TM gives rutile SnO$_{2}$ (under biaxial strain of +2% in the (100) plane) an average volume per atom of 12.5 Å³/atom. In experiments on unstrained SnO2 (P42/mnm), the volume is 11.91 Å³/atom (diffraction).

PBEsol+SOC gives InGeSb$_{2}$ [R$\bar{3}$m] a density of states within about 0.2 eV of the Fermi energy of 0.511 states/eV per atom and a ⟨v$_{F}$⟩ of 9.644 10⁵ m/s.

BEEF-vdW predicts that RbCeS$_{2}$ [R$\bar{3}$m] (+2.4% axial strain in the [1$\bar{1}$00] direction) has a total magnetic moment per atom of 0.25 Bohr magnetons per atom.

DFT (PBEsol) gives La$_{3}$AuGa$_{2}$ [P4/mmm] (biaxially strained by -2.25% in the (001) plane, cell otherwise fixed) a lowest optical phonon frequency at Γ (imaginary shown as negative) of 57.04 cm^-1.

DFT (PBEsol) gives HfZr4WN6 [P3m1] a K$_{0}$ of 281 GPa.

DFT (PBEsol) gives In$_{2}$BP$_{3}$ [I$\bar{4}$m2] a shear modulus (VRH average) of 40.31 GPa, a polycrystalline Young's modulus (Hill) of 104.6 GPa, an elastic stiffness constant C$_{11}$ of 141.4 GPa, an elastic stiffness constant C$_{12}$ of 40.14 GPa and an elastic stiffness constant C$_{13}$ of 65.38 GPa.

DFT-LDA predicts that BaMg$_{2}$SbBi [P3m1] has a m$_{e}$* of 0.30 mₑ.

r2SCAN meta-GGA predicts that BiNbO$_{4}$ [I4$_{1}$/a] has a length of lattice vector a of 5.322 Å, a length of lattice vector c of 11.34 Å, a density of 7.564 g/cc, a mean nearest-neighbour distance of 1.966 Å and an average bond length from Bi to its 8 closest atoms of 2.448 Å. As measured, BiNbO4 (phase not stated) has a density of 7.297 g/cm³ (from XRD lattice parameters).